hexagonal Al2NP in P-6m2, No. 187 by rev-vdW-DF2 -> volume per atom 17 Å3/atom
trigonal Al3P2As in P3m1, No. 156, (0001) biaxial strain, ε = +0.8% by LDA -> volume per atom 21 Å3/atom
AuIn in Cmmm by PET-OMat-S (machine-learned potential) -> volume per atom 22 Å3/atom
tetragonal LiBGeO4 in I-4, No. 82, (001) biaxial strain, ε = +2.4% by PBEsol -> volume per atom 10 Å3/atom [lab value: unstrained LiBGeO4 (I-4): volume 9.99 Å³/atom (diffraction)]
orthorhombic PbSnSSe in Amm2, No. 38, at 2 gigapascals by r²SCAN -> volume per atom 26 Å3/atom
Sr2Mn2ZnAs3 in I4mm by SevenNet-0 (machine-learned potential) (remark: not the ground state) -> volume per atom 22 Å3/atom
hexagonal FeTaN2 in P-6m2, No. 187 by PET-OMat-S (machine-learned potential) -> volume per atom 10 Å3/atom
monoclinic CaZrNi4Ge4 in C2/m, No. 12, (100) biaxial strain, ε = +1% by PBEsol -> volume per atom 15 Å3/atom
triclinic RbFeB3O6 in P-1, No. 2 by PBE+U -> volume per atom 14 Å3/atom
monoclinic BaLaBiCl8 in C2, No. 5 by PBEsol -> volume per atom 26 Å3/atom
rhombohedral Zn2GaAl3O8 in R-3m, No. 166 by PBEsol -> volume per atom 10 Å3/atom
hexagonal AgCu2Sn in P-6m2, No. 187, (0001) biaxial strain, ε = -0.8% by LDA -> volume per atom 17 Å3/atom
Mg2CdZn2Te5 in Imm2, -0.75% biaxial strain in the (010) plane by PBEsol -> volume per atom 31 Å3/atom
Tm2Ni6In3 in R-3c by PBE -> volume per atom 17 Å3/atom
ScInN2 in C2/m by PBEsol -> volume per atom 12 Å3/atom
tetragonal vanadium pentoxide in I4/mmm, No. 139 by r²SCAN -> volume per atom 15 Å3/atom [lab value: V2O5 (Pmmn): volume 12.65 Å³/atom (diffraction)]
cesium-I by PBEsol -> volume per atom 109 Å3/atom [lab value: volume 111.66 Å³/atom (78 K, diffraction)]
rhombohedral B4P2AsSb in R3m, No. 160 by PBE+D4 -> volume per atom 13 Å3/atom
TaW3Mo3 in Cm, -0.5% biaxial strain in the (001) plane by PBE -> volume per atom 16 Å3/atom
CoNiTe2 in P-3m1 by PBEsol -> volume per atom 17 Å3/atom
tetragonal ScAuGe in P4_2/mmc, No. 131 by PET-OMat-S (machine-learned potential) -> volume per atom 22 Å3/atom [lab value: ScAuGe (P63mc): volume 18.34 Å³/atom (diffraction)]
orthorhombic Li4MoRu3P4 in Amm2, No. 38 by MACE-MPA-0 (machine-learned potential) -> volume per atom 16 Å3/atom
tetragonal Pb3Ti2SnO9 in P4/mmm, No. 123, at 6 gigapascals by r²SCAN -> volume per atom 12 Å3/atom
BiSbSe2Te in R3m by r2SCAN+rVV10 -> volume per atom 30 Å3/atom